Computed values

With r2SCAN, we obtain for Cd substituting for Ga in Ba2PtPdGa6 [R-3m] (1 in 18) a substitution energy of 0.32 eV.

With vdW-DF-cx, we obtain for a thin (110)-oriented layer of CuTiHf (approximately 11 Å thick) a density of states within about 0.2 eV of the Fermi level of 1.083 states/eV per atom.

With r2SCAN, we obtain for a substitutional zinc impurity at the silver site (ZnAg) in Al2Ag2La [I4/mmm] (1/10 substitution) a lattice constant a of 4.515 Å, a lattice constant c of 10.49 Å, a mean distance from the doped site to its 4 nearest neighbours of 2.600 Å and a change in volume per atom of -0.616 %.

With r2SCAN+D3(BJ), we obtain for the (100) surface of Y2ScIn2 [P4/mbm] (7.8 Å film) a density of states within about 0.2 eV of the Fermi level of 1.170 states/eV per atom.

With LDA, we obtain for a substitutional zirconium impurity at the platinum site (ZrPt) in half-Heusler PtTiGe (1/8 substitution) (remark: doubtful: the moment doesn't fit the electron count, so bands are partly filled on this k-mesh) a net spin moment of the cell of 2.263 μB and a largest spin moment on one atom of 0.357 μB.

Calculations on a substitutional zinc impurity at the magnesium site (ZnMg) in Cu3Ni2Mg [P6/mmm] (1/6 substitution) with PBEsol yield a substitution energy of 0.67 eV.

Calculations on the (001) surface of VOF [P41212] (4.6 Å film) with r2SCAN+D3(BJ)-ATM yield an electron affinity of 3.54 eV.

Calculations on the (110) surface of NH4At [P-43m] (6.2 Å film) with PBEsol yield an electron affinity of 2.45 eV.

With HSE06, we obtain for the (001) surface of MnCoPt2Ni2 [P2/m] (6.3 Å film) a net moment of 1.47 μB/atom.

Calculations on GaRh18La3Si11 [C2] with r2SCAN yield a lattice constant a of 10.39 Å, a lattice constant b of 12.14 Å and a lattice constant c of 8.011 Å.

Calculations on PtSSe [P3m1] with r2SCAN+D3(BJ) yield a lattice constant a of 3.636 Å and a lattice constant c of 20.76 Å.

With HSE06, we obtain for a thin (110)-oriented layer of Al2PAs (ca. 8 Å thick, outermost arsenic exchanged for nitrogen) an electron affinity of 3.69 eV.

Calculations on CuAgCs2Cl6 [I4/mmm] with SevenNet-l3i5 (machine-learned potential) yield a bulk modulus of 14 GPa.

Calculations on a neutral Ge-on-Cd antisite in Ag2CdGeTe4 [I-4] (32-atom cell, from the pure elements) with PBEsol yield a defect formation energy of 1.37 eV.

With HSE06, we obtain for a neutral Sc-on-Pd antisite in ScTiPd2 [P4/mmm] (32-atom cell, from the pure elements) (remark: doubtful: it includes the strain energy of another functional's geometry) a defect formation energy of 2.70 eV.

Calculations on InNi4Ca2Sb3 [P-4m2] with MS-PBEl yield a density of states within about 0.4 eV of the Fermi level of 0.534 states/eV per atom.

Calculations on YKGeS4 [P2_1] with HISS yield a theoretical widest gap near the Fermi level of 4.075 eV and a theoretical gap between filled and empty levels of 4.075 eV. When it is measured, the band gap is 3.15 eV.

Calculations on the Pb5STe4(0 1 0) surface [C2/m] (9.0 Å thin film) with HSEsol+SOC yield a theoretical band gap of 1.05 eV.

Calculations on the YAsS(0 1 0) surface [Pnma] (3.8 Å thin film) with HSE06 yield an electron affinity of 4.52 eV.

With PET-OMAD-S (machine-learned potential), we obtain for SnPb3S3Se [R3m] an elastic constant C44 of 45.33 GPa, a Poisson's ratio (Hill average) of 0.300, a longitudinal speed of sound in a polycrystal of 3.403 km/s, a transverse speed of sound in a polycrystal of 1.820 km/s and an elastic Debye temperature of 204.7 K.

Calculations on Li3AsSSe3 [Cm] with PBEsol yield a hole mass (harmonic mean over directions) of 0.968 m_e.

Calculations on the NbK2FrO4(1 0 0) surface [I-42m] (16.2 Å thin film) with mBEEF yield an ionization energy of 5.62 eV.

Calculations on a neutral uranium-site vacancy (VU) in Fe3UB2 [P6/mmm] (36-atom simulation cell) with PBEsol yield a mean outward shift of the defect site's first shell of neighbours of -0.026 Å and a largest shift of a host atom of 0.285 Å.

With PET-OMat-S+D3(BJ) (machine-learned potential), we obtain for the neutral bromine self-interstitial (Br(i)) in KAs4O6Br [P6/mmm] (relative to the pure elements, supercell of 36 atoms) a defect formation energy of 0.98 eV.

With HISS, we obtain for the Cd3Mg2S2Se3(0 1 0) surface [Cm] (8.4 Å thin film) (remark: doubtful: it includes the strain energy of another functional's geometry) a surface energy of 0.45 J/m2.

With r2SCAN, we obtain for Sn2Pt9Mn [P4/mmm] a lattice constant a of 3.984 Å and a lattice constant c of 12.00 Å.

Calculations on a neutral hydrogen-site vacancy (VH) in PdCs2H2 [I4/mmm] (relative to the pure elements, supercell of 25 atoms) with MACE-MPA-0 (machine-learned potential) yield a defect formation energy of 1.25 eV.

Calculations on the SnCo2Zr2(1 0 0) surface [P4/mbm] (3.5 Å thin film) with r2SCAN yield a surface energy of 1.86 J/m2.

Calculations on PdPtGe [P31m] with r2SCAN yield a lattice constant a of 6.590 Å and a lattice constant c of 3.676 Å.

With r2SCAN, we obtain for a substitutional lead impurity at the niobium site (PbNb) (5-fold site) in Nb5Ba2O9 [P4/mmm] (1/10 substitution) a substitution energy of 5.28 eV.

Calculations on a neutral oxygen interstitial defect (O(i)) in RhMnCaP2 [I-4m2] (relative to the pure elements, supercell of 25 atoms) with HSE06 (remark: doubtful: it includes the strain energy of another functional's geometry) yield a defect formation energy of -1.73 eV.

With r2SCAN, we obtain for CuCdHgAlSe4 [I-4] a bulk modulus of 60 GPa.